DFT results

crystal	space group	case	theory	remark	result	experiment
BaSrIn₂O₅	Cc	neutral vacant In site (6-fold site), 36-atom cell	r2SCAN	-	largest atomic spin magnetic moment 0.472 Bohr magnetons	-
1T-TiSe₂	P-3m1	neutral vacant Se site, 27-atom cell, Ti-rich	LDA	-	ΔE_f 0.54 eV	-
TiCrSb₂	-	slab model of the (10-10) surface, about 14 Å thick, with P for the outermost Sb	LDA	-	magnetic moment 0.55 μB/atom	-
HfSnO4	P2/c	(001) surface, 10.6 Å film	HSE06@PBE	-	calculated minimum vertical band gap 3.866 eV	-
TlGaTe2	I4/mcm	(100) surface, 4.2 Å film	r2SCAN	-	avg. NN distance r_NN 2.854 angstrom; z_max − z_min of the slab's atomic positions 2.792 angstrom; closest atom–atom distance 2.658 angstrom	-
CsNC	Amm2	(010) surface, 14.4 Å film	HSE06	-	calculated band-gap energy 5.87 eV	-
Ag₂CeYSe₄	C2/m	neutral vacant Ag site, 32-atom cell	PBEsol	-	average displacement of first-nearest-neighbor atoms away from the defect site 0.029 angstrom; maximum atomic displacement in the host lattice 0.740 angstrom	-
Zn₅In	R32	-	PBE	doubtful	mean density of states in a window of roughly ±0.4 eV centred on E_F 0.253 states/eV per atom	-
hcp Al	-	-	r2SCAN+rVV10	-	mean density of states in a window of roughly ±0.4 eV centred on E_F 0.383 states/eV per atom	-
MgMoO₄	Cmcm	-	SevenNet-l3i5 (machine-learned potential)	-	volume per atom 13.9 Å³ per atom	MgMoO4 (C2/m): volume 13.23 Å³/atom (293 K, diffraction)
CuAl3	C2/m	(010) surface, 7.0 Å film	LDA	-	work function φ 4.30 eV	-
TiNbSi₄(010) slab	P2₁/m	7.1 Å film	PW91	-	work function φ 4.41 eV	-
ordered CdS₀.₂Te₀.₈	Cm	-	TPSS	-	orientationally averaged effective hole mass (harmonic average) 0.193 m0	-
double perovskite Ba₂MnMoO₆	-	Rb substituting for Ba, 25% Rb	LAK	doubtful: the average over energy may be far from the value at the Fermi level itself, and can even change the other way	spin polarisation in the vicinity of the Fermi level 90.64 %	-
YScN2	Pmmn	-	WC	-	calculated band-gap energy 0.00 eV	-
Pt₁₀AuAlP₂	Pmmm	-	PW91	doubtful	mean density of states in a window of roughly ±0.4 eV centred on E_F 0.454 states/eV per atom	-
PbSnS2	C2/m	(100) surface, 14.4 Å film	PBEsol	-	avg. NN distance r_NN 2.760 angstrom; z_max − z_min of the slab's atomic positions 12.22 angstrom; closest atom–atom distance 2.632 angstrom	-
TiVO₄	I-4m2	-	PBEsol	-	mean density of states in a window of roughly ±0.2 eV centred on E_F 0.523 states/eV per atom; spin polarisation in the vicinity of the Fermi level 90.01 %; largest atomic spin magnetic moment 0.905 Bohr magnetons	-
CuNiSeS	P3m1	-	PBE	doubtful: it includes the strain energy of another functional's geometry	enthalpy of formation -0.14 eV atom⁻¹	-
ThCr2Si2-type BaRh₂As₂	-	-	PBEsol	-	volume per atom 20.9 Å³ per atom	-
demicheleite-(Br) (BiSBr)	-	-	PET-MAD-S 1.6+D3(BJ) (machine-learned potential)	-	volume per atom 27.5 Å³ per atom	volume 26.00 Å³/atom (diffraction)
FeNiB₂(010) slab	P2₁/m	10.6 Å film	PBEsol	doubtful	mean density of states in a window of roughly ±0.2 eV centred on E_F 0.444 states/eV per atom	-
TiMo(010) slab	Cmmm	13.9 Å film	MS2	-	calculated band-gap energy 0.00 eV	-
MgMn	Pm-3m	Zn substituting for Mn, 1 in 16	PET-OMat-S (machine-learned potential)	-	substitution energy -0.75 eV	-
HfTiCO	R3m	-	PBEsol	-	mean density of states in a window of roughly ±0.4 eV centred on E_F 0.359 states/eV per atom	-
ordered Mg₀.₇₅Zn₀.₂₅SiN₂	P1	-	BLYP	-	orientationally averaged effective hole mass (harmonic average) 1.287 m0; ΔE_mix vs. Pna21 ZnSiN₂ and Pna21 MgSiN₂ -2.187 meV/atom	-
CdHg₂SeTe₂	P3m1	neutral native Te interstitial, 24-atom cell, from the pure elements	PBEsol	-	ΔE_f 1.22 eV	-
Be₄TeO₇	F-43m	neutral vacant Te site, 48-atom cell	HSE06@PBE	doubtful	calculated max. energy gap near E_F 2.311 eV; M_tot per cell 6 Bohr magnetons	-
AuCu3-type ScIn3	Pm-3m	(111) surface, 10.3 Å film	PBE	-	work function φ 4.05 eV	-
h-BN-type MgO	-	neutral native Mg interstitial, 32-atom cell	PBEsol	doubtful	M_tot per cell 0.295 Bohr magnetons; largest atomic spin magnetic moment 0.004 Bohr magnetons	-
BiSb₃SeTe₅	Cm	neutral Se on the Te site (site 4 of 5), 30-atom cell, from the pure elements	r2SCAN+rVV10	doubtful: it includes the strain energy of another functional's geometry	ΔE_f -0.14 eV	-
H₂NiO₂	P-3m1	Fe substituting for Ni, 1 in 9	rev-vdW-DF2	-	lattice constant a 3.156 angstrom; length of lattice vector c 4.450 angstrom; average of the 6 shortest interatomic distances from the doping site 2.106 angstrom; volume change per atom 0.967 %	-